Computed values

DFT (PBE) run on chromium disilicide in Fm-3m finished: atomic volume = 15.4 Å³/atom [experiment: CrSi2 (P6422): volume = 12.02 Å³/atom (diffraction)]
r2SCAN meta-GGA run on Pb2ZrSnO6 in Amm2 finished: m_e* = 0.47 mₑ
DFT (PBEsol) run on simple cubic Bi in Pm-3m finished: ρ_calc = 10.42 g/cm^3, average nearest-neighbor distance = 3.218 Å, lattice parameter a = 3.218 Å, ⟨d⟩ from the Bi site to its 6 NNs = 3.218 Å [experiment: Bi (phase not stated): density = 9.8 g/cm³ (solid phase)]
DFT (PBEsol) run on Au3In in Pm-3m finished: density of states within about 0.2 eV of the Fermi energy = 0.314 states/eV per atom, E − E(P-3m1) = -108.9 meV atom⁻¹